{"formula": "monoclinic Sc2TaNbRu4Si4", "sg": "Pm", "case": "+3.38% shear strain between [001] and [100]", "xc": "DFT-PBE", "average nearest-neighbor distance [Å]": 2.531, "shortest Ta–X distance (X in the first shell) [Å]": 2.733, "maximum distance from Ta to its first-shell neighbors [Å]": 3.611}
{"formula": "HCoS2", "sg": "Cmcm", "xc": "DFT-r2SCAN", "V/N [Å3/atom]": 14}
{"formula": "wurtzite InN", "sg": "P63mc", "xc": "PBE+D3", "lowest ω_opt(Γ) (< 0 if imaginary) [1/cm]": 79.41}
{"formula": "orthorhombic Ag12Sn3Sb", "sg": "Pmm2", "case": "+1.6% uniaxial strain along [001]", "xc": "PET-OMat-S (machine-learned potential)", "V/N [Å3/atom]": 20}
{"formula": "alpha-quartz GeO2", "sg": "P3121", "xc": "DFT-r2SCAN", "stiffness matrix element C33 [GPa]": 111.3, "stiffness matrix element C44 [GPa]": 34.63, "ν_VRH": 0.230, "longitudinal wave velocity of the polycrystalline aggregate [km/s]": 4.270, "speed of sound (shear waves, polycrystal) [km/s]": 2.528, "elastic Debye temperature θ_D [K]": 349.3, "experiment": "C33 118 GPa (single crystal, Brillouin scattering), C44 38.6 GPa (single crystal, Brillouin scattering), longitudinal speed of sound 4.1 km/s (α-quartz, polycrystal), transverse speed of sound 2.55 km/s (α-quartz, polycrystal); GeO2 (amorphous): Poisson's ratio 0.209 (298 K), Debye temperature 309 K (low-temperature limit)"}
{"formula": "triclinic Ga6As3PSb2", "sg": "P1", "xc": "DFT-PBEsol", "maximum distance from As to its first-shell neighbors [Å]": 2.485}
{"formula": "monoclinic Sc3SbSe3Te3", "sg": "Pm", "xc": "PBE+D3(BJ)", "ρ_calc [g/cc]": 5.403, "average nearest-neighbor distance [Å]": 2.736, "cell parameter a [Å]": 6.958, "lattice parameter b [Å]": 4.002, "lattice constant c [Å]": 9.954, "∠(a, c) of the conventional cell [degrees]": 103.7}
{"formula": "trigonal ScAlP2", "sg": "P3m1", "xc": "DFT-PBE", "V/N [Å3/atom]": 24}
{"formula": "hcp Rh", "sg": "P63/mmc", "xc": "DFT-PBE", "ρ_calc [g/cc]": 12.13, "average nearest-neighbor distance [Å]": 2.698, "cell parameter a [Å]": 2.725, "lattice constant c [Å]": 4.383, "mean distance d_avg of the 12 nearest atoms from the Rh site [Å]": 2.711, "experiment": "Rh (Fm-3m): density 12.44 g/cm³ (at STP)"}
{"formula": "orthorhombic Sr2BiTaO6", "sg": "Amm2", "xc": "DFT-PBEsol", "V/N [Å3/atom]": 23}
{"formula": "orthorhombic TaTi3Si4", "sg": "Pmmm", "xc": "PET-OMAD-S (machine-learned potential)", "ΔH_f [eV atom⁻¹]": -0.5}
{"formula": "cubic GaB3P4", "sg": "P-43m", "xc": "GFN1-xTB (tight binding)", "lowest ω_opt(Γ) (< 0 if imaginary) [1/cm]": 132.4}